Computed values

At the GGA-PBEsol level, CsKTe (P4/nmm) shows an electron effective mass m* of 0.25 m0.

At the PET-MAD-S 1.6 (machine-learned potential) level, Cd2SSe (R3m) shows a cell volume per atom of 27.0 Å^3/atom.

According to GGA-PBEsol, tetragonal NiCu3 (P4/mmm, #123) has a basal-plane ρλ of 6.549 10⁻¹⁶ Ω m², a ρλ along the c-axis of 8.255 10⁻¹⁶ Ω m² and an energy relative to the I4/mmm phase of -0.12 meV per atom.

According to GGA-PBEsol, zinc-blende cadmium monosulfide (F-43m, #216) (+1.5% [110]/[001] shear strain) has a computed direct band gap of 0.942 eV. In experiments on unstrained CdS (zincblende, F-43m), the band gap is 2.4 eV (300 K, direct).

According to SCAN, YZn2Al (R-3m) has a computed bandgap of 0.00 eV.

According to PET-OMat-S (machine-learned potential), Al2SnSe (I-42d) has a VRH shear modulus G of 23.97 GPa, a Hill-averaged Young's modulus of 61.02 GPa, a C11 of 65.26 GPa, a C12 of 37.88 GPa, a C13 of 31.80 GPa and a C33 of 69.12 GPa.

According to GGA-PBEsol, Ca2O2Cl3 (C2/m) (-2% uniaxial strain along [100]) has a cell volume per atom of 21.4 Å^3/atom.

At the LDA level, rhombohedral Li4SrSb2 (R-3m, #166) shows a hole effective mass mh* harmonically averaged over directions of 0.287 m0.

According to GGA-PBEsol, trigonal SiGe (P-3m1, #164) has a cell volume per atom of 21.3 Å^3/atom.

According to LDA, monoclinic BaCaPdO4 (P2/m, #10) (remark: doubtful) has an average high-frequency dielectric constant of 4.984 and a polarization-averaged long-wavelength refractive index of 2.232.

At the GGA-PBEsol level, triclinic Ir4BiSb3P4 (P1, #1) shows a VRH shear modulus G of 98.36 GPa, a Hill-averaged Young's modulus of 245.3 GPa, a highest zone-center phonon frequency of the computed cell of 470.4 cm-1, an IrSbP–IrBiP mixing energy (P21/c endmembers as reference) of 6.343 meV per atom, an isotropic Poisson ratio (VRH) of 0.247 and a longitudinal sound velocity vl (polycrystalline) of 5.190 km s⁻¹.

According to HSE, rhombohedral Hf2TiN2 (R3m, #160) (using the Hf2ZrN2 cell parameters) has an electronic density of states near the Fermi level (within about 0.2 eV) of 0.384 states/eV per atom.

At the DD-r²SCANH level, tetragonal Li3InAl2Se6 (I-4, #82) shows a computed bandgap of 4.06 eV.

At the GGA-PBEsol level, triclinic MnGa2S2Se2 (P1, #1) shows an electron effective mass m* of 0.75 m0.

At the HSE level, Zn3BiI3 (Pm) shows a computed bandgap of 1.10 eV.

At the GGA-PBEsol level, antiferrodistortive strontium titanium trioxide (+1.2% [110]/[001] shear strain) (remark: without LO-TO splitting) shows a highest phonon wavenumber at q = 0 (without LO–TO splitting) of 820 cm-1. Experiment gives unstrained SrTiO3 (cubic perovskite, Pm-3m) a highest zone-centre phonon of 546 cm⁻¹ (earlier experimental reports).